First-principles data

Experimentally, bulk Ca2CuO2Cl2 (I4/mmm) has an optical gap of 2.04 eV (charge-transfer peak in steady-state reflectivity at room temperature). With HSEsol, we obtain for calcium copper oxychloride(100) surface (I4/mmm) (3.8 Å film) a calculated electronic band gap of 0.00 eV.